| Compound | Symmetry | Case | Functional | Average volume per atom [Å3/atom] | experimental value |
|---|---|---|---|---|---|
| 51R-SiC | R3m, no. 160 | - | MEAM (force field) | 10.4 | volume = 10.34 Å³/atom (51-layer polytype, diffraction) |
| ordered Pd2Ge0.75Si0.25 | P-6m2, no. 187 | - | r2SCAN | 14.8 | - |
| Cs2FI | R-3m, no. 166 | under 4.5 GPa pressure | PBEsol | 31.6 | - |
| ZnSiN2 | R3m, no. 160 | under 10 GPa pressure | PBEsol | 9.9 | - |
| ordered In0.75Ga0.25Se | P3m1, no. 156 | uniaxial strain ∥ [0001]: -0.5% | LDA | 27.1 | - |
| BiSbSe2Te | R3m, no. 160 | under biaxial strain of -0.75% in the (0001) plane | PET-OMat-S+D3(BJ) (machine-learned potential) | 29.0 | - |
| CsCl-type RuSi | Pm-3m, no. 221 | under biaxial strain of +1% in the (001) plane | optB88-vdW | 13.1 | - |
| LaYAl2O6 | I-42m | -3% biaxial strain in the (001) plane | PBE | 10.4 | - |
| MgZrO3 | Amm2, no. 38 | - | SevenNet-l3i5 (machine-learned potential) | 14.8 | - |
| ordered GaP0.75As0.25 | Amm2, no. 38 | - | PET-OMat-S (machine-learned potential) | 21.6 | - |
| TaAl | C2/m, no. 12 | - | PBEsol | 16.6 | - |
| In3Ga2AlN6 | Cm, no. 8 | uniaxial strain ∥ [001]: -0.5% | SevenNet-0 (machine-learned potential) | 13.6 | - |